Within r2SCAN+rVV10, HgCN2 (space group P21/c) is found to have a lattice constant a of 5.481 Å, a lattice constant b of 6.994 Å and a lattice constant c of 6.723 Å. In experiments on it, a = 5.552 Å (diffraction by Liu et al., on the paper's own axes).

Y3Au2Zn3 (space group Cmcm) was studied in PBEsol, where its volume equals 20.6 Å³ per atom.

C substituting for Co (site 4 of 4) in FeCo11 (space group C2) (1 in 33) was studied in r2SCAN, where its density of states within about 0.4 eV of the Fermi level equals 0.814 states/eV per atom, its spin polarisation near the Fermi level equals -64.85 % and its largest spin moment on one atom equals 2.892 μB.

Within HSE12, Cs2In2As2O (space group C2/m) is found to have a computed smallest direct gap of 1.899 eV.